compound & space group & system & functional & remark & result & lab value \\
\hline
CoGe2 & Cmce & -2% uniaxial strain along [100] & r2SCAN meta-GGA & - & d_max from Co to its first coordination shell 2.486 Å; average lateral strain 0.554 % & - \\
CdI2 & - & sheet & DFT-LDA & - & electron effective mass m* 0.42 m_0 & - \\
AuLaSb2Zn & P3m1 & - & MS1 & doubtful: it includes the strain energy of another functional's geometry & E_f -0.65 eV atom⁻¹ & - \\
O5Sc2Sr2 & P4/mmm & uniaxial [100] strain of -2% & HSE06 hybrid DFT & - & electron effective mass m* 0.75 m_0 & - \\
Ta2Se3 & P21/m & +1.5% uniaxial strain along [100] & HSE06 hybrid DFT & - & theoretical band gap 0.00 eV & - \\
digallium tritelluride & Fmm2 & - & TASK & - & theoretical band gap 0.00 eV & Ga2Te3 (sphalerite type, F-43m): band gap = 1.1 eV \\
hexagonal tungstic oxide & P6/mmm & +3.38% shear deformation between [1-100] and [0001] & GW (G0W0 from PBEsol) & - & theoretical band gap 1.33 eV & WO3 (hexagonal, P6/mmm): band gap = 2.74 eV (nanostructure, UV-vis diffuse reflectance) \\
CoNa2Se4Sn & I-4 & - & r2SCAN meta-GGA & - & largest local magnetic moment (spin contribution) 2.338 μ_B & - \\
Fe13Ge3 & Pm-3m & uniaxial [110] strain of -1.5% & r2SCAN meta-GGA & - & density ρ 8.159 g cm⁻³; average nearest-neighbor distance 2.477 Å; shortest Fe nearest-neighbour distance 2.456 Å; d_max from Fe to its first coordination shell 2.544 Å; average lateral strain 0.725 % & - \\
AsPt & P63/mmc & - & WC & - & density of states within about 0.2 eV of the Fermi energy 0.499 states/eV per atom; mean Fermi speed 6.624 10⁵ m/s & - \\
CoFe7 & R-3m & - & HSE06 hybrid DFT & - & magnetic moment per atom 2.74 μB/atom & - \\
Br4InNa2Tl & P-1 & - & r2SCAN meta-GGA & - & electron effective mass m* 0.38 m_0 & - \\
AuIn4PdSr2 & Amm2 & - & vdW-DF3-opt1 & - & density of states within about 0.2 eV of the Fermi energy 0.431 states/eV per atom & - \\
Al4AsP3 & R3m & - & DFT-LDA & - & hole conductivity effective mass (directional harmonic mean) 0.336 m_0 & - \\
Ag2Ca & P6/mmm & - & PET-OMat-S (machine-learned potential) & - & frequency of the lowest Γ-point optical mode (negative values denote imaginary frequencies) 53.98 cm⁻¹ & - \\
fcc Fe & Fm-3m & -1.5% uniaxial strain along [110], other dimensions held & AM05 & - & density of states within about 0.2 eV of the Fermi energy 1.846 states/eV per atom; mean Fermi speed 3.204 10⁵ m/s; spin polarization near E_F 26.42 %; largest local magnetic moment (spin contribution) 1.207 μ_B & unstrained Fe (γ, Fm-3m): ordered moment = 0.7 μB (for Fe, neutron diffraction) \\
AuGaSr2 & R3m & - & PET-OMat-S (machine-learned potential) & - & cell volume per atom 36.0 Å3/atom & - \\
Sb3GaN4 & P3m1 & on the lattice of In3GaN4 & DFT-LDA & - & density of states within about 0.2 eV of the Fermi energy 0.411 states/eV per atom & - \\
CrIr6Zr & P4/mmm & - & GGA-PBEsol & - & frequency of the lowest Γ-point optical mode (negative values denote imaginary frequencies) 83.20 cm⁻¹ & - \\
AlMg2Y3 & P-3m1 & in the Mg2Y3In lattice & GGA-PBEsol & - & bulk modulus B_0 45 GPa & - \\
Zr8V & I4/mmm & -1.5% biaxial strain in the (001) plane & r2SCAN meta-GGA & - & theoretical band gap 0.00 eV & - \\
B3 beryllium telluride & - & +2.4% axial strain along [110] at fixed cross-section & HSE06 hybrid DFT & - & average nearest-neighbor distance 2.446 Å; shortest Be nearest-neighbour distance 2.446 Å; d_max from Be to its first coordination shell 2.469 Å & - \\
B2InN4Sc & I-42m & - & GGA-PBEsol & - & C33 467.8 GPa; C44 21.96 GPa; ν_VRH 0.377; isotropic aggregate V_P 7.619 km/s; transverse sound velocity v_t of the polycrystalline aggregate 3.385 km/s; elastic-constant Debye temperature T_D 534.8 K & - \\
1T-HfSe2 & P-3m1 & - & HSE06+D3(BJ) & - & E_f -1.54 eV atom⁻¹ & - \\
anti-Ruddlesden–Popper Ca4As2O & I4/mmm & +0.75% biaxial strain in the (100) plane & HSE06 hybrid DFT & - & theoretical E_g^dir 2.223 eV; strain-induced change in total energy 1.031 meV/atom; mean biaxial stress (tension positive) 1.042 GPa & - \\
AlRh & C2/m & - & GGA-PBEsol & - & density of states within about 0.2 eV of the Fermi energy 0.525 states/eV per atom & - \\
FePtRhV & Pmmm & - & GGA-PBEsol & doubtful & cell volume per atom 13.1 Å3/atom & - \\
beta-aluminium titanate & - & - & r2SCAN meta-GGA & - & hole conductivity effective mass (directional harmonic mean) 1.054 m_0; shear modulus (VRH average) 104.8 GPa; modulus of elasticity (Hill average) 268.1 GPa; ν_VRH 0.280; isotropic aggregate V_P 9.595 km/s & Young's modulus = 17 GPa (ceramic), Poisson's ratio = 0.2 \\
In2Ir & Fm-3m & in the IrPb2 lattice & MACE-MPA-0 (machine-learned potential) & - & isotropic aggregate V_P 2.487 km/s; transverse sound velocity v_t of the polycrystalline aggregate 1.273 km/s; elastic-constant Debye temperature T_D 145.1 K & - \\
C4H6Cl10Si4 & P-1 & - & rev-vdW-DF2 & - & theoretical band gap 5.00 eV & - \\
Y2ScInO6 & R-3 & - & mBJ & - & theoretical band gap 5.92 eV & - \\
NiSi4Ti & F222 & in the TiNiGe4 lattice & MS1 & - & density of states within about 0.2 eV of the Fermi energy 0.527 states/eV per atom & - \\